Calculations on Cu2Te in P21/c with r2SCAN yield a cell volume per atom of 19.8 Å³/atom. Calculations on CaMgMn2Ge2 in #99 with r2SCAN yield a cell volume per atom of 19.6 Å³/atom. Calculations on chalcopyrite AgInTe2 with r2SCAN yield a cell volume per atom of 34.1 Å³/atom. In experiments on it, the volume is 33.02 Å³/atom (diffraction). Calculations on Ag2Se in #90 with r2SCAN yield a cell volume per atom of 23.4 Å³/atom. In experiments on Ag2Se (P212121), the volume is 19.86 Å³/atom (290 K, diffraction). With r2SCAN+rVV10, we obtain for U2CN in #141 a cell volume per atom of 15.0 Å³/atom. Calculations on LiNbRuIn in #216 with r2SCAN yield a cell volume per atom of 15.8 Å³/atom. With r2SCAN, we obtain for RaSrSn in #62 a cell volume per atom of 43.5 Å³/atom. With r2SCAN, we obtain for Ta2RhIrSn2 in #122 a cell volume per atom of 19.6 Å³/atom. With PBEsol, we obtain for LiNi2H2 in #164 a cell volume per atom of 7.3 Å³/atom. With r2SCAN, we obtain for NaV2O5F in I212121 a cell volume per atom of 13.8 Å³/atom. With r2SCAN+U, we obtain for NaMnWCl6 in P312 a cell volume per atom of 24.6 Å³/atom. Calculations on BiSc4O4Br in #74 with r2SCAN yield a cell volume per atom of 16.3 Å³/atom. Calculations on K3TaS4 in #62 with r2SCANh yield a cell volume per atom of 29.6 Å³/atom. When it is measured, the volume is 29.71 Å³/atom (293 K, diffraction). Calculations on La2RuIrC4 in #7 with r2SCAN yield a cell volume per atom of 15.1 Å³/atom. With r2SCAN+rVV10, we obtain for KBa4BiP2 in #63 a cell volume per atom of 38.2 Å³/atom. Calculations on Ba3RhO5 in #123 with r2SCAN yield a cell volume per atom of 16.6 Å³/atom. Calculations on NiO2 in Pnnm (no spin) with r2SCAN+rVV10 yield a cell volume per atom of 8.4 Å³/atom. Calculations on VSCl in #59 with r2SCAN+rVV10 yield a cell volume per atom of 20.1 Å³/atom. Calculations on Ta3NiSe in #26 with r2SCAN+rVV10 yield a cell volume per atom of 15.6 Å³/atom. With HSE06, we obtain for CsLaTiO4 in #4 a cell volume per atom of 21.9 Å³/atom. With r2SCAN+U, we obtain for Na3Ni3PtO8 in R-3 a cell volume per atom of 10.9 Å³/atom. With PBE, we obtain for Rb4ZnO3 in #9 a cell volume per atom of 24.6 Å³/atom. Calculations on PdTl4Pb3 in #87 with r2SCAN yield a cell volume per atom of 28.7 Å³/atom. Calculations on YThB4 in #71 with r2SCAN yield a cell volume per atom of 13.0 Å³/atom.